With PET-OMat-S (machine-learned potential), we obtain for yttrium scandium silicide (YSc2Si4) in No. 71 a mean atomic volume of 18.4 Å³/atom.

Calculations on Al5C3N in P63mc with DFT-r2SCAN yield a mean atomic volume of 11.3 Å³/atom. As measured, it has a volume of 11.22 Å³/atom (diffraction).

With DFT-PBEsol, we obtain for titanium molybdenum tantalum silicide (TiMo2TaSi4) in No. 25 ((100) in-plane biaxial strain of -2.4%) a mean atomic volume of 14.3 Å³/atom.

Calculations on rhombohedral As (uniaxially strained by -1% along [1-100]) with r2SCAN+D3(BJ) yield a mean atomic volume of 21.7 Å³/atom. Measurements on unstrained As (R-3m) find a volume of 21.52 Å³/atom (299 K, diffraction).

With DFT-r2SCAN, we obtain for HfPd7 intermetallic in No. 225 a mean atomic volume of 15.4 Å³/atom.

With PET-OMat-S (machine-learned potential), we obtain for ZnMg2S3 in P3m1 a mean atomic volume of 22.1 Å³/atom.

Calculations on lithium cobalt iron oxide (LiCoFeO3) in No. 5 with DFT-r2SCAN yield a mean atomic volume of 8.7 Å³/atom.

With PET-OMat-S (machine-learned potential), we obtain for V5Se2S2 in C2/m (+3.6% biaxial strain in the (001) plane) a mean atomic volume of 15.8 Å³/atom.

With PET-OMat-S (machine-learned potential), we obtain for Fe3CoPdCu intermetallic in No. 156 a mean atomic volume of 12.4 Å³/atom.

Calculations on francium potassium scandium chloride (Fr2KScCl6) in No. 225 with SCAN yield a mean atomic volume of 32.5 Å³/atom.

Calculations on Pt2SSeTe2 in R3m with BEEF-vdW yield a mean atomic volume of 24.2 Å³/atom.

Calculations on W2Mo intermetallic in No. 63 with DFT-r2SCAN yield a mean atomic volume of 15.8 Å³/atom.

Calculations on ordered Cd0.25Zn0.75S0.5Te0.5 in No. 160 with DFT-PBEsol yield a mean atomic volume of 24.8 Å³/atom.

Calculations on BaMgAu in P-62m (+1.5% uniaxial strain along [11-20]) with SevenNet-0 (machine-learned potential) yield a mean atomic volume of 30.2 Å³/atom.

Calculations on Hf4Co2NiPd intermetallic in No. 25 with DFT-r2SCAN yield a mean atomic volume of 16.3 Å³/atom.

With GAM, we obtain for Sr2ZnWO6 in I4/m a mean atomic volume of 13.1 Å³/atom. In experiments on Sr2ZnWO6 (Fm-3m), the volume is 12.59 Å³/atom (diffraction).

Calculations on Co2PtNi3 intermetallic in No. 156 ((0001) in-plane biaxial strain of -2.4%) with EAM (force field) yield a mean atomic volume of 11.3 Å³/atom.

With DFT-r2SCAN, we obtain for Ti7Bi intermetallic in No. 139 ((110) in-plane biaxial strain of -3%) a mean atomic volume of 17.4 Å³/atom.

Calculations on HfZrB4 in P6/mmm (-3% biaxial strain in the (10-10) plane) with DFT-r2SCAN yield a mean atomic volume of 9.6 Å³/atom.

Calculations on C13H6F3I2N in No. 19 (6 GPa) with rVV10 (remark: doubtful: the cell isn't fully relaxed) yield a mean atomic volume of 10.9 Å³/atom. When C13H6F3I2N (P212121) at ambient pressure is measured, the volume is 13.91 Å³/atom (120 K, diffraction).

With DFT-r2SCAN, we obtain for V8Ga4BC3 in R3m (+1.6% biaxial strain in the (0001) plane) a mean atomic volume of 12.2 Å³/atom.

Calculations on Ga5InP2Sb4 in No. 156 with SOGGA yield a mean atomic volume of 26.2 Å³/atom.

Calculations on ordered PbS0.5Te0.5 in No. 123 with DFT-r2SCAN yield a mean atomic volume of 30.9 Å³/atom.

With SevenNet-0 (machine-learned potential), we obtain for Mn3Fe2Co2 intermetallic in No. 160 a mean atomic volume of 10.7 Å³/atom.

Calculations on IrRu8 intermetallic in No. 139 with SevenNet-l3i5 (machine-learned potential) yield a mean atomic volume of 14.0 Å³/atom.

Calculations on Pt2NiAl3 intermetallic in No. 123 with PET-OMat-S (machine-learned potential) yield a mean atomic volume of 13.8 Å³/atom.

Calculations on ordered Hf0.5Ti0.5O2 in No. 113 with DFT-PBEsol yield a mean atomic volume of 11.3 Å³/atom.

With MACE-MPA-0 (machine-learned potential), we obtain for YCu intermetallic in No. 63 a mean atomic volume of 21.9 Å³/atom.

With DFT-PBEsol, we obtain for W2CoNi4Cu intermetallic in No. 123 a mean atomic volume of 11.7 Å³/atom.

Calculations on Pd8Mn intermetallic in No. 139 (AFM, alternating (001) planes) with DFT-PBEsol yield a mean atomic volume of 14.4 Å³/atom.

With DFT-r2SCAN, we obtain for B2 SbU a mean atomic volume of 26.6 Å³/atom. When SbU (Fm-3m) is measured, the volume is 29.66 Å³/atom (diffraction).

With SevenNet-l3i5 (machine-learned potential), we obtain for LiPd2In intermetallic in No. 225 a mean atomic volume of 16.1 Å³/atom.